Computed values

TiNbC2 (titanium niobium carbide) in P4/mmm / MACE-MPA-0 (machine-learned potential) (remark: without LO-TO splitting) / ω_max(Γ): 566 1/cm
RuIr2NbO8 (ruthenium iridium niobium oxide) in Imm2, [100]–[010] shear strain: +4.5% / RPBE / average DOS within approximately ±0.4 eV of the Fermi level: 0.411 states/eV per atom
ZnGeO2 in P4mm, at p = 1 GPa / rev-vdW-DF2 / cell volume per atom: 14 Å3/atom
BiScO3 (bismuth scandium oxide) in P4mm / rev-vdW-DF2 / calculated energy band gap: 1.3 eV
PbSi3C2Ge2 in P3m1 / GFN1-xTB (tight binding) / cell volume per atom: 18 Å3/atom
LuNaSSe in I4_1md / PET-MAD-S 1.6 (machine-learned potential) (remark: without LO-TO splitting) / ω_max(Γ): 265 1/cm
ordered Sn0.5Ge0.25Si0.25O2 in Cmm2, under biaxial strain of +3% in the (010) plane / MACE-MPA-0 (machine-learned potential) / minimum optical phonon frequency ω_min at the Γ point (imaginary modes negative): 83.62 1/cm
AgCrHfS4 (silver chromium hafnium sulfide) in P2/m, +0.8% [100] uniaxial strain / HSE03 / maximum local spin moment: 3.053 Bohr magnetons
Ti2Te3S, sheet, -1.5% biaxial strain in its plane / r2SCAN (remark: doubtful) / E_vac − EF: 5.0 eV
Sb2SSeI2 in Pmn2_1, [100]–[001] shear strain: +1.8% / PBE+D3(BJ) / electron effective mass: 0.33 m₀
ordered Si2.5Ge0.5C2 in Cm, under biaxial strain of +0.8% in the (001) plane / PBEsol / a: 10.88 angstrom / unit cell dimension b: 3.182 angstrom / unit cell dimension c: 8.023 angstrom / crystallographic density Dx: 3.589 g/cm3 / mean nearest-neighbour (NN) spacing: 1.948 angstrom / minimum first-shell distance around Ge: 2.294 angstrom
LaCu2In in Fm-3m, -4.5% uniaxial strain along [111] / PBEsol / a: 6.749 angstrom / crystallographic density Dx: 8.250 g/cm3 / mean nearest-neighbour (NN) spacing: 2.762 angstrom / minimum first-shell distance around In: 2.722 angstrom / maximum distance from In to its first-shell neighbors: 2.987 angstrom / mean strain normal to the load axis: 1.613 % [lab value: unstrained LaCu2In (Fm-3m): a = 6.856 Å (diffraction)]
SrAg4PSb in R3m, under biaxial strain of -2% in the (0001) plane / PBEsol / cell volume per atom: 20 Å3/atom
ordered Sn0.1Si0.4Ge0.5 in I-4m2, -1% [001] uniaxial strain / PET-OMAD-S (machine-learned potential) / cell volume per atom: 22 Å3/atom
CrMoN2 (chromium molybdenum nitride) in Pmm2 / MACE-MPA-0 (machine-learned potential) / E_f: -0.4 eV/atom
InTe (indium telluride) in C2/m / r2SCAN / calculated minimum direct band gap: 0.462 eV [lab value: InTe (I4/mcm): band gap 0.22 eV (polycrystal, optical absorption)]
Co-Pd compound Co3Pd in Imm2, -1% [100] uniaxial strain / PBEsol / average DOS within approximately ±0.2 eV of the Fermi level: 0.902 states/eV per atom / average band velocity magnitude at EF: 3.353 10⁵ m/s / spin polarization near EF: -69.25 % / maximum local spin moment: 1.736 Bohr magnetons / energy relative to the unstrained structure: 1.204 meV/atom / axial stress under uniaxial loading (tensile positive): -3.213 GPa
B20 FeSi, under biaxial strain of +2% in the (111) plane / GW (G₀W₀@PBE) (remark: doubtful: the step to a band edge, which was taken from another method's bands, may not hold here) / calculated minimum direct band gap: 0.170 eV [lab value: unstrained FeSi (P213): smallest direct gap 0.08 eV (single crystal, 4.2 K, infrared reflectivity and THz spectroscopy)]
ordered GaSbSe0.5S0.5Te2 in Imm2 / PET-OMat-S (machine-learned potential) / E_f: -0.1 eV/atom
GeZnTe2 in I4/mcm / PET-OMAD-S (machine-learned potential) / E_f: 0.1 eV/atom
beta-cristobalite SiO2 in Fd-3m, at p = 3 GPa / PET-OMat-S (machine-learned potential) / cell volume per atom: 17 Å3/atom [lab value: SiO2 (Fd-3m) at ambient pressure: volume 15.04 Å³/atom (diffraction)]
Bi3Te2Se in P3m1 / PET-MAD-S 1.6+D3(BJ) (machine-learned potential) / bulk modulus K: 31 GPa
Cu2MgHfS4 (copper magnesium hafnium sulfide) in P-3m1 / PBE / average DOS within approximately ±0.2 eV of the Fermi level: 0.480 states/eV per atom
SrAsNO2 in P4/mmm / MACE-MPA-0 (machine-learned potential) / E_f: -1.2 eV/atom
Zn6S2Se3Te in Cm / PBEsol (remark: doubtful) / orientationally averaged effective hole mass (harmonic average): 0.274 m₀
ordered Ca0.5Sr0.5ZrO3 in P4/mmm / PBE / crystallographic density Dx: 4.696 g/cm3 / mean nearest-neighbour (NN) spacing: 2.244 angstrom / a: 4.157 angstrom / unit cell dimension c: 8.312 angstrom / avg. NN distance at the Zr site (6 neighbors): 2.078 angstrom
ReMo3S8 (rhenium molybdenum sulfide) in P-6m2 / GFN1-xTB (tight binding) (remark: doubtful: it relaxed to a cell whose proportions differ from the given one's by over 8%) / average DOS within approximately ±0.4 eV of the Fermi level: 0.198 states/eV per atom / G_VRH: 18.77 GPa / aggregate Young's modulus Y (VRH): 50.40 GPa / elastic constant C11: 134.4 GPa / elastic constant C12: 60.89 GPa / elastic constant C13: 11.76 GPa
LiLaCdP2 in Pmmm / LDA / cell volume per atom: 19 Å3/atom
AuInSeTe in P3m1 / SevenNet-l3i5 (machine-learned potential) (remark: without LO-TO splitting) / ω_max(Γ): 180 1/cm
Co-Cu-Al compound CoCu3Al5 in P2/m, at p = 2 GPa / PW91 (remark: doubtful) / maximum local spin moment: 0.427 Bohr magnetons
Cs2CuInBr6 (cesium copper indium bromide) in I4/mmm, under biaxial strain of -0.75% in the (110) plane / PBE / electron effective mass: 1.01 m₀
ordered PbZr0.5Ti0.5O3 in Cm / MACE-MPA-0+D3(BJ) (machine-learned potential) / G_VRH: 33.39 GPa / aggregate Young's modulus Y (VRH): 91.00 GPa / VRH Poisson's ratio: 0.363 / vL (polycrystal): 4.485 km s⁻¹ / aggregate shear-wave velocity VS: 2.081 km s⁻¹ / θD from the mean sound velocity: 289.6 K [lab value: PbZr0.5Ti0.5O3 (alloy): shear modulus 30 GPa (ceramic, sample possibly porous)]